LiCrO2 (space group C2/m, monoclinic)
functional: DFT-PBEsol
maximum atom-resolved spin moment: 2.834 Bohr magnetons
experimental value: LiCrO2 (R-3m): ordered moment = 2.68 μB (for Cr, give or take 0.13)

PdAuSn8 (space group C222, orthorhombic)
functional: LAK
density of states within about 0.2 eV of the Fermi energy: 0.315 states/eV per atom

LaGaSc2O6 (space group R3, rhombohedral), -3.6% (10-10) biaxial strain
functional: DFT-PBE
average volume per atom: 11.8 Å^3/atom

V2TaCrC4 (space group C2/m, monoclinic), in the V2TaMoC4 lattice
functional: DFT-r2SCAN
magnetic moment per atom: 0.17 μB/atom